## K3NbO4 (Imm2, orthorhombic), in the Tl3NbO4 lattice
r2SCAN0 results
computed lowest direct band-gap energy E_dir: 5.319 eV

## SrSnN2 (I-42d)
LDA results
computed lowest direct band-gap energy E_dir: 1.190 eV

## MgCa2F6 (P-31m, trigonal), +1.5% [0001] uniaxial strain
HSE06 results
computed lowest direct band-gap energy E_dir: 9.087 eV

## CuAlTe2 (I-42d), at 1 GPa
HSE06 results
computed lowest direct band-gap energy E_dir: 2.251 eV
measured: CuAlTe2 (I-42d) at ambient pressure: band gap = 2.06 eV (approximate)

## BeCd2Zn2Se5 (Imm2, orthorhombic)
PBEsol results
computed lowest direct band-gap energy E_dir: 1.062 eV

## TaNbN2 (Pmm2, orthorhombic)
PBEsol results
computed lowest direct band-gap energy E_dir: 0.685 eV

## Sr3VAsO8 (R3m, rhombohedral)
HSE06 results
computed lowest direct band-gap energy E_dir: 5.782 eV

## tungstenite (WS2) (P63/mmc, hexagonal), sheared by +3.38% between the [11-20] and [0001] axes
GFN1-xTB (tight binding) results
remark: doubtful: it relaxed to a cell whose proportions differ from the given one's by over 8%
computed lowest direct band-gap energy E_dir: 2.149 eV
measured: unstrained WS2 (P63/mmc): smallest direct gap = 1.98 eV (300 K, A exciton transition energy, exciton binding not added)

## Mg6TiO8 (Fm-3m, cubic)
HSE06 results
computed lowest direct band-gap energy E_dir: 5.591 eV

## Pb5S4Te (P3m1, trigonal)
CAM-B3LYP results
computed lowest direct band-gap energy E_dir: 3.799 eV

## Ga2AlP2As (Imm2), +3% biaxial strain in the (010) plane, other dimensions held
HSE06 results
computed lowest direct band-gap energy E_dir: 2.053 eV

## tolovkite (IrSbS) (P213, cubic)
DD-r2SCANH results
computed lowest direct band-gap energy E_dir: 2.257 eV

## cubic TiS2 (Fd-3m)
HSEsol results
computed lowest direct band-gap energy E_dir: 0.164 eV

## NbRhSn half-Heusler
PBEsol results
computed lowest direct band-gap energy E_dir: 0.909 eV

## KSrRhH6 (F-43m, cubic), (110)-plane biaxial strain: +2%
RS-DDH results
computed lowest direct band-gap energy E_dir: 5.564 eV

## Mg2Nb2Se7 (C2/m)
HSE06 results
computed lowest direct band-gap energy E_dir: 0.904 eV

## In4GaP4Sb (Imm2, orthorhombic), at 4.5 GPa
PBEsol results
computed lowest direct band-gap energy E_dir: 0.336 eV

## CsYTeSe (R3m)
PBEsol results
computed lowest direct band-gap energy E_dir: 1.782 eV

## MgZn3O4 (P-4m2, tetragonal), in the CdZn3O4 lattice
HSE06 results
computed lowest direct band-gap energy E_dir: 2.686 eV
measured: Mg0.25Zn0.75O (alloy, wurtzite, P63mc): band gap = 3.8 eV (film, 300 K, optical absorption)

## Rh2O3(II)-type In2O3, (010)-plane biaxial strain: +3%
optB88-vdW results
computed lowest direct band-gap energy E_dir: 0.899 eV
measured: unstrained In2O3 (Ia-3): band gap = 2.6 eV

## Cu2ZnHfS4 (I-42m), +0.8% biaxial strain in the (001) plane
mBJ results
computed lowest direct band-gap energy E_dir: 1.633 eV

## LiHg2AlSe4 (I-4, tetragonal), (110)-plane biaxial strain: +1%
LC-ωPBE+SOC results
computed lowest direct band-gap energy E_dir: 6.077 eV

## zinc blende CdS (F-43m, cubic), uniaxial strain ∥ [111]: +1.5%, transverse dimensions constant
HSE06 results
computed lowest direct band-gap energy E_dir: 2.066 eV
measured: unstrained CdS (sphalerite, F-43m): band gap = 2.42 eV (298 K)

## ZnTl2SnP4 (I-42m, tetragonal)
MGGAC results
computed lowest direct band-gap energy E_dir: 0.904 eV

## Sn2TiS2Se4 (P-3m1), +1.5% biaxial strain in the (0001) plane
LDA results
remark: doubtful: the gap is so narrow that the bands may be crossed or inverted
computed lowest direct band-gap energy E_dir: 0.226 eV

## YInGa2N4 (I-4), -1.2% biaxial strain in the (001) plane
WC results
computed lowest direct band-gap energy E_dir: 1.599 eV

## SiCl3Br (Pmn21)
B3LYP results
computed lowest direct band-gap energy E_dir: 6.676 eV

## RbBrF2 (P63/mmc, hexagonal), sheared by +0.75% between the [0001] and [1-100] axes
DD-RSH-CAM results
computed lowest direct band-gap energy E_dir: 8.036 eV

## Bi2O2Se (I4/mmm, tetragonal), (110)-plane biaxial strain: -1.5%
B1WC results
computed lowest direct band-gap energy E_dir: 2.343 eV
strain energy E_s: 5.392 meV atom⁻¹
mean in-plane stress σ_∥ (positive = tensile): -3.065 GPa

## GaAl2As3 (P3m1), +2.4% biaxial strain in the (11-20) plane
HSE06 results
computed lowest direct band-gap energy E_dir: 1.582 eV

## GaAlBP3 (C2221)
TASK results
computed lowest direct band-gap energy E_dir: 1.935 eV

## Ga2NAs (P-4m2), +1.5% shear strain between [110] and [001]
SCAN0 results
computed lowest direct band-gap energy E_dir: 1.405 eV